Computed values

| compound | space group | system | functional | remark | result | experiment |
|---|---|---|---|---|---|---|
| Al2GaP3 | P3m1, #156 | (11-20)-oriented surface, 7.7 Å thick layer | GGA-PBEsol | - | ionization energy 5.57 eV | - |
| wurtzite indium arsenide | - | (10-10)-oriented surface, 14.9 Å thick layer | PBEsol+D3 | - | specific surface energy 0.64 J/m² | InAs (F-43m): surface energy 0.43 J/m² (single crystal, (110) face, indentation) |
| boron nitride | Fmm2, #42 | 2D form, 5 monolayers | rev-vdW-DF2 | - | calculated smallest valence-to-conduction band gap at the same k-point 4.387 eV | BN (hexagonal (layered), P63/mmc): smallest direct gap 6.42 eV (film, 300 K, photocurrent excitation spectroscopy) |
| Ga3Zr | I4/mmm, #139 | (100)-oriented surface, 7.8 Å thick layer | GGA-PBE | - | average nearest-neighbor distance ⟨dNN⟩ 2.771 Å; extent of the slab's atomic coordinates along the surface normal 6.176 Å; shortest interatomic distance 2.749 Å | - |
| ordered Mg0.5Zn0.5O | Pmn2_1, #31 | (100)-oriented surface, 9.8 Å thick layer | HSE06@PBE | - | electron affinity 3.33 eV | - |
| Ta4CN2 | I4/mmm, #139 | oxygen atom occupying a nitrogen lattice site (O_N), doped with 25% oxygen | TPSS | - | density of electronic states g(E) within roughly 0.4 eV on either side of the Fermi level 0.390 states/eV per atom | - |
| brezinaite (Cr3S4) | - | (001)-oriented surface, 16.2 Å thick layer | GGA-PBEsol | - | magnetization M 1.19 μ_B/atom | - |
| Ba2FeTaO6 | P4/mmm | neutral Ba vacancy, 30-atom cell, from the pure elements | GGA-PBE | not the ground state | formation energy 6.35 eV | - |
| theta-tantalum nitride | P-6m2, #187 | (11-20)-oriented surface, 8.9 Å thick layer | rev-vdW-DF2 | - | work function φ 4.69 eV | TaN (phase not stated): work function 4.3 eV (film, approximate, gate metal) |
| alpha-cristobalite-like carbon dioxide | - | (100)-oriented surface, 6.0 Å thick layer | GGA-PBEsol | - | calculated energy gap 4.74 eV | - |
| ordered Hf0.5Zr0.5O2 | P2_1, #4 | - | HSE | - | calculated energy gap 5.75 eV | - |
| ordered Ta0.5Nb0.5P | Imm2, #44 | (010)-oriented surface, 10.0 Å thick layer | HSE | doubtful: the step to a band edge, which was taken from another method's bands, may not hold here | work function φ 4.90 eV | - |
| yttrium orthoaluminate | R-3c, #167 | (11-20)-oriented surface, 7.9 Å thick layer | GGA-PBEsol | - | electron affinity 2.51 eV | - |
| ZnSiN2 | P3m1 | - | GGA-PBE | - | electron effective mass m* 0.24 m0 | - |
| Zn2CaAsSb | P3m1, #156 | neutral antimony vacancy (V_Sb), 30-atom host supercell, chemical potentials taken from the elemental phases | GGA-PBEsol | - | formation energy 1.97 eV | - |
| AlGa2As2Sb | Imm2, #44 | (010)-oriented surface, 10.3 Å thick layer | GGA-PBEsol | - | average nearest-neighbor distance ⟨dNN⟩ 2.480 Å; extent of the slab's atomic coordinates along the surface normal 9.057 Å; shortest interatomic distance 2.424 Å | - |
| ordered Fe3Al0.5In0.5C | Fm-3m, #225 | hafnium atom occupying an iron lattice site (Hf_Fe), doped with 8.33% hafnium | GGA-PBEsol | - | density of electronic states g(E) within roughly 0.4 eV on either side of the Fermi level 0.981 states/eV per atom; spin polarisation of the electronic states near the Fermi level -29.11 %; total spin moment per cell 13.1 μ_B; maximum spin magnetic moment on a single atom 1.639 μ_B | - |
| InGaSe2 | P63mc | sheet, 1 layer | HSE06@PBE | doubtful | electron affinity 4.15 eV | - |
| AuGa2 | Fm-3m | (111) surface, 7.0 Å film | GGA-PBEsol | - | work function φ 4.23 eV | - |
| Hf3Zr2N5 | R-3m | neutral Zr vacancy, 30-atom cell, from the pure elements | SevenNet-0 (machine-learned potential) | - | formation energy 2.66 eV | - |
| boron phosphide | P6_3/mmc, #194 | 2D form, 3 monolayers | r²SCAN | - | electron affinity 5.00 eV | - |
| ordered Hf0.25Zr0.25Ti0.5N | Cmmm, #65 | - | LAK | - | density of electronic states g(E) within roughly 0.4 eV on either side of the Fermi level 0.417 states/eV per atom | - |
| PbBiBa2O6 | C2/m, #12 | - | SevenNet-l3i5 (machine-learned potential) | - | polycrystalline transverse sound velocity 2.335 km s⁻¹; Debye temperature derived from elastic moduli 303.5 K | - |
| ordered LiZnAs0.75P0.25 | P-43m, #215 | gallium atom occupying a zinc lattice site (Ga_Zn), doped with 12.5% gallium | rSCAN | - | calculated largest eigenvalue gap in the neighborhood of the Fermi level 0.615 eV; calculated highest occupied to lowest unoccupied eigenvalue gap 0.000 eV | - |